{"compound": "MgGd3AlS7", "space_group": "P6_3, #173", "system": "neutral Gd monovacancy, 24-atom cell", "method": "PBEsol", "calculated widest gap near the Fermi level [eV]": 1.315, "calculated gap between filled and empty levels [eV]": 0.000}
{"compound": "In5P3S3", "space_group": "Pm, #6", "system": "Pb incorporated on the In sublattice (next to 1 P and 3 S), 1 in 15", "method": "r2SCANh", "remark": "doubtful: a hybrid seldom loses a moment, so this one has probably kept a false state from its start", "calculated widest gap near the Fermi level [eV]": 1.023, "calculated gap between filled and empty levels [eV]": 0.000, "net spin moment of the cell [μB]": 0.000, "largest spin moment on one atom [μB]": 0.000}
{"compound": "InP", "system": "As incorporated on the In sublattice, 1 in 16", "measured": "undoped InP (F-43m): band gap = 1.35 eV (300 K)", "method": "TPSSh", "calculated widest gap near the Fermi level [eV]": 0.964, "calculated gap between filled and empty levels [eV]": 0.964}
{"compound": "Mg3Zn4O7", "space_group": "C2, #5", "method": "HSE06", "calculated widest gap near the Fermi level [eV]": 3.521, "calculated gap between filled and empty levels [eV]": 3.521}
{"compound": "Sr2SnO4", "space_group": "P4_2/ncm, #138", "system": "Hf incorporated on the Sn sublattice, 1 in 4", "measured": "undoped Sr2SnO4 (Cmce): optical gap = 4.6 eV (roughly, at an unstated temperature, by optical absorption)", "method": "HSEsol", "calculated widest gap near the Fermi level [eV]": 4.947, "calculated gap between filled and empty levels [eV]": 4.947}
{"compound": "ScInN2", "space_group": "Pmma", "system": "As substituting for N (next to 5 In and 1 Sc), 1 in 16", "method": "HSE06", "calculated widest gap near the Fermi level [eV]": 1.126, "calculated gap between filled and empty levels [eV]": 1.126}
{"compound": "WMoS3Te", "space_group": "R3m, #160", "system": "Bi incorporated on the Te sublattice, 1 in 4", "method": "HSE06+D3(BJ)", "calculated widest gap near the Fermi level [eV]": 0.531, "calculated gap between filled and empty levels [eV]": 0.000}
{"compound": "MgZn5S5Se", "space_group": "Cm", "method": "DD-r2SCANH", "calculated widest gap near the Fermi level [eV]": 3.554, "calculated gap between filled and empty levels [eV]": 3.554}
{"compound": "K2ScTlI6", "space_group": "R3, #146", "system": "neutral antisite Tl on the I sublattice (site 1 of 2), 30-atom cell", "method": "LDA", "calculated widest gap near the Fermi level [eV]": 1.836, "calculated gap between filled and empty levels [eV]": 0.000}
{"compound": "NaInTiF6", "space_group": "P312", "system": "O substituting for F, 1 in 18", "method": "HSE06", "calculated widest gap near the Fermi level [eV]": 1.858, "calculated gap between filled and empty levels [eV]": 1.858, "net spin moment of the cell [μB]": 1, "largest spin moment on one atom [μB]": 0.170}
{"compound": "Cd4ZnSSe4", "space_group": "R3m, #160", "system": "neutral S interstitial, 30-atom cell", "method": "r2SCAN+rVV10", "calculated widest gap near the Fermi level [eV]": 0.820, "calculated gap between filled and empty levels [eV]": 0.820}
{"compound": "Cd4Hg2Se5Te", "space_group": "P3m1, #156", "method": "HSEsol", "calculated widest gap near the Fermi level [eV]": 0.235, "calculated gap between filled and empty levels [eV]": 0.235}
{"compound": "In3GaAl3N7", "space_group": "Cm", "system": "P substituting for N (site 7 of 7), 1 in 21", "method": "DD-RSH-CAM", "calculated widest gap near the Fermi level [eV]": 1.832, "calculated gap between filled and empty levels [eV]": 1.832}
{"compound": "tetradymite Bi2Te2S", "measured": "band gap = 0.22 eV (polycrystal, from the Seebeck coefficient against temperature)", "method": "optB88-vdW", "calculated widest gap near the Fermi level [eV]": 0.362, "calculated gap between filled and empty levels [eV]": 0.362}
{"compound": "Cd3Zn5Se4Te4", "space_group": "R3m", "system": "S substituting for Se (site 4 of 4), 1 in 12", "method": "HSE12", "calculated widest gap near the Fermi level [eV]": 1.184, "calculated gap between filled and empty levels [eV]": 1.184}
{"compound": "Li2TaBiO6", "space_group": "R3, #146", "method": "HSE06", "calculated widest gap near the Fermi level [eV]": 3.076, "calculated gap between filled and empty levels [eV]": 3.076}